1. Bi2TeSe2 in R-3m, no. 166: HSE06 hybrid DFT computed lowest direct bandgap 0.36 eV; vs experiment: Bi2TeSe2 (alloy, R-3m): band gap 0.25 eV (ARPES at 10-80 K)
2. Mg5N2TeCl2 in I4/mmm, no. 139: r2SCAN+rVV10 density 3.30 g/cm³, cohesive energy (E_coh) 3.65 eV/atom